Computed values

| crystal | space group | expt. | functional | remark | result |
|---|---|---|---|---|---|
| L10 PtV | - | - | DFT (r2SCAN) | - | orbital-resolved DOS at E_F for V 3d (eV⁻¹ per V atom) 1.01; orbital-resolved DOS at E_F for Pt 5d (eV⁻¹ per Pt atom) 0.19 |
| C4H8CuN2O6 | P21/c | - | r2SCAN+U+rVV10 | - | total magnetic moment per atom 0.00 μB per atom |
| HfNi2Si2 | I4/mmm | - | DFT (r2SCAN) | - | imaginary dielectric function ε_2 (interband only) at 3 eV 14; imaginary dielectric function ε_2 (interband only) at 5 eV 8.8 |
| AcNiSn2 | Cmcm | - | DFT (r2SCAN) | - | formation energy from the elements -0.66 eV atom⁻¹ |
| C6H15Cu6NS5 | P-1, no. 2 | volume = 12.21 Å³/atom (293 K, diffraction) | r2SCAN+rVV10 | - | average volume per atom 11.4 Å³/atom |
| Cu3LiCs2F12 | R-3m, no. 166 | - | DFT (r2SCAN) | - | formation energy from the elements -2.22 eV atom⁻¹ |
| C11H12N6O3 | Cc | - | r2SCAN+rVV10 | - | 2p orbital population per N atom (occupied states) 3.4; occupied N 2p band center relative to the valence band maximum -5.35 eV |
| RhVAs | Pnma, no. 62 | - | DFT (r2SCAN) | - | E(VB) − E(VB−1) in the spin channel of the valence-band maximum 0.24 eV |
| Sn2PtNi | P-3m1, no. 164 | - | DFT (r2SCAN) | - | orbital-resolved DOS at E_F for Ni 3d (eV⁻¹ per Ni atom) 0.45; orbital-resolved DOS at E_F for Pt 5d (eV⁻¹ per Pt atom) 0.22; orbital-resolved DOS at E_F for Sn 5s (eV⁻¹ per Sn atom) 0.055; orbital-resolved DOS at E_F for Sn 5p (eV⁻¹ per Sn atom) 0.37 |
| Al2AgBa | R-3m, no. 166 | - | DFT (r2SCAN) | - | saturation magnetic polarisation J_s 0.077 T; P(E_F) -24 % |
| Bi2HoO4Cl | P4/mmm, no. 123 | - | DFT (r2SCAN) | 4f levels left out | calculated E_g 1.90 eV |
| Ga4In2Zn3 | Fmmm, no. 69 | - | DFT (r2SCAN) | - | average Bader volume per Zn atom 16.8 Å3; average Bader volume per In atom 23.1 Å3; average Bader volume per Ga atom 18.9 Å3 |